DFT results

hexagonal In1 S1 (P6_3mc)
functional: LDA
hole eff. mass (directional harmonic avg.): 0.191 m0

trigonal ordered K0.5Na0.5Cl (P-3m1), biaxial ε∥ = +0.75%, (0001) plane
functional: PBEsol
hole eff. mass (directional harmonic avg.): 1.506 m0

monoclinic Cd2 Mg1 O4 Zn1 (Pm)
functional: PBE
hole eff. mass (directional harmonic avg.): 0.385 m0

monoclinic Mo1 Se6 Te2 W3 (Pm)
functional: PBE
hole eff. mass (directional harmonic avg.): 0.951 m0

hexagonal ordered GaTe0.5Se0.5 (P-6m2), biaxial ε∥ = -2%, (0001) plane
functional: PBE+D3(BJ)
hole eff. mass (directional harmonic avg.): 0.215 m0
strain energy Es: 7.215 meV atom⁻¹
mean in-plane stress σ∥ (positive = tensile): -2.087 GPa

BaTiO3 (Amm2), -1.2% biaxial strain in the (001) plane
functional: LDA
remark: doubtful
hole eff. mass (directional harmonic avg.): 1.155 m0

monoclinic Cd3 Mg1 Te5 Zn1 (Cm), +2% biaxial (001) strain at constant perpendicular cell length
functional: PBEsol
hole eff. mass (directional harmonic avg.): 0.198 m0
strain energy Es: 6.703 meV atom⁻¹
mean in-plane stress σ∥ (positive = tensile): 1.705 GPa

PbNb2O6 (R3), +0.5% biaxial strain in the (0001) plane
functional: PBE
remark: doubtful
hole eff. mass (directional harmonic avg.): 2.072 m0

rhombohedral N1 O3 Sc3 (R-3m)
functional: PBEsol+U
hole eff. mass (directional harmonic avg.): 0.797 m0

LiBaGaP2 (I-4m2), +2% uniaxial strain along [001], other dimensions held
functional: PBEsol
hole eff. mass (directional harmonic avg.): 0.230 m0
strain energy Es: 2.351 meV atom⁻¹
uniaxial tensile stress (negative in compression): 1.895 GPa

kyanite (Al2SiO5) (P-1), +3% uniaxial strain parallel to [001]
functional: PBEsol
hole eff. mass (directional harmonic avg.): 2.360 m0
strain energy Es: 7.228 meV atom⁻¹
uniaxial tensile stress (negative in compression): 8.556 GPa

β-NaFeO2-type ZnGeN2, biaxial ε∥ = -3%, (001) plane
functional: PBEsol
hole eff. mass (directional harmonic avg.): 0.492 m0
mean in-plane stress σ∥ (positive = tensile): -13.21 GPa

orthorhombic ordered W0.75Mo0.25Se2 (Pmm2), +3.6% uniaxial strain parallel to [010]
functional: PBE+D3(BJ)
hole eff. mass (directional harmonic avg.): 1.014 m0
strain energy Es: 4.222 meV atom⁻¹
uniaxial tensile stress (negative in compression): 1.696 GPa

3R-MoSe2, +1.5% biaxial (0001) strain at constant perpendicular cell length
functional: rev-vdW-DF2
hole eff. mass (directional harmonic avg.): 0.888 m0
strain energy Es: 6.064 meV atom⁻¹
mean in-plane stress σ∥ (positive = tensile): 2.987 GPa
experiment: MoSe2 (P63/mmc): hole mass = 0.6 m_e (monolayer, 80 K, micro-ARPES)

rhombohedral Li2 Nb1 O6 Sb1 (R-3), +2% axial strain along [11-20] at fixed cross-section
functional: PBE
hole eff. mass (directional harmonic avg.): 2.366 m0

anatase HfO2 (I41/amd)
functional: PBE
remark: doubtful
hole eff. mass (directional harmonic avg.): 1.117 m0

trigonal Li1 Sb1 Se2 (P3m1)
functional: PBEsol
hole eff. mass (directional harmonic avg.): 0.070 m0

monoclinic I2 Mg1 O6 (P2_1), applied [010]–[001] shear of +2.25%
functional: PBE
remark: doubtful
hole eff. mass (directional harmonic avg.): 3.760 m0

hexagonal ordered In0.5Ga0.5Se (P6_3mc)
functional: PBE+D3(BJ)
hole eff. mass (directional harmonic avg.): 0.137 m0
G_VRH: 16.25 GPa
aggregate Young's modulus Y (VRH): 41.03 GPa
stiffness matrix element C11: 74.43 GPa
stiffness matrix element C12: 22.07 GPa

tetragonal B2 Ga3 N5 (I-4m2), applied [001]–[110] shear of +1.5%
functional: PBEsol
hole eff. mass (directional harmonic avg.): 0.515 m0
strain energy Es: 1.168 meV atom⁻¹
shear stress component: 2.795 GPa

KTaO3 (Pm-3m), +2.4% biaxial strain in the (111) plane, other dimensions held
functional: PBE
remark: doubtful
hole eff. mass (directional harmonic avg.): 1.509 m0

orthorhombic Ge1 O6 Si2 (C222)
functional: PBE+D3(BJ)
remark: doubtful
hole eff. mass (directional harmonic avg.): 3.056 m0

tetragonal ordered Cd0.8Zn0.2Se (I-4m2)
functional: rSCAN
hole eff. mass (directional harmonic avg.): 0.237 m0

cubic Na1 O6 Y1 Zr2 (Fm-3m)
functional: optB88-vdW
remark: doubtful
hole eff. mass (directional harmonic avg.): 1.333 m0

anatase TiO2, biaxial ε∥ = +1.2%, (001) plane
functional: PBEsol
hole eff. mass (directional harmonic avg.): 1.388 m0
strain energy Es: 2.792 meV atom⁻¹
mean in-plane stress σ∥ (positive = tensile): 3.490 GPa
experiment: unstrained TiO2 (anatase, I41/amd): hole mass = 0.8 m_e (298 K)

trigonal Ca1 Mg2 Sb2 (P-3m1)
functional: PBEsol
hole eff. mass (directional harmonic avg.): 0.204 m0
G_VRH: 27.45 GPa
aggregate Young's modulus Y (VRH): 67.82 GPa
stiffness matrix element C11: 82.72 GPa
stiffness matrix element C12: 29.68 GPa

rhombohedral Al1 As1 In1 P1 (R3m), +1.6% biaxial (11-20) strain at constant perpendicular cell length
functional: r²SCAN
hole eff. mass (directional harmonic avg.): 0.199 m0

monoclinic O10 Ta3 V1 (Pm), P = 20 GPa
functional: r²SCAN
hole eff. mass (directional harmonic avg.): 2.060 m0

Ba2HfZrO6 (P4/mmm), -2.4% biaxial strain in the (110) plane
functional: SCAN
hole eff. mass (directional harmonic avg.): 1.274 m0
strain energy Es: 19.99 meV atom⁻¹
mean in-plane stress σ∥ (positive = tensile): -9.218 GPa

monoclinic Ge2 Hg3 Mg1 Se8 (C2), biaxial ε∥ = -0.8%, (001) plane
functional: PBEsol+D3(BJ)
hole eff. mass (directional harmonic avg.): 0.125 m0
strain energy Es: 0.979 meV atom⁻¹
mean in-plane stress σ∥ (positive = tensile): -0.694 GPa

monoclinic Cu7 In1 O4 (C2/m)
functional: r²SCAN
hole eff. mass (directional harmonic avg.): 1.508 m0

monoclinic Ag5 F13 Ti2 (C2/m), biaxial ε∥ = +0.5%, (001) plane
functional: PBEsol
remark: doubtful
hole eff. mass (directional harmonic avg.): 4.152 m0